AgCuS (Cmc21): theory against experiment

### Band gap
| source | value | notes |
|---|---|---|
| DFT-r2SCAN | 0.20 eV | calculated |
| experiment | 0.9 eV | room-temperature orthorhombic (beta), optical diffuse reflectance |
| experiment | 1.25 eV | room-temperature orthorhombic (beta), powder, 300 K, diffuse reflectance |

### Volume
| source | value | notes |
|---|---|---|
| DFT-r2SCAN | 18.35 Å³/atom | calculated |
| experiment | 17.83 Å³/atom | 298 K, diffraction |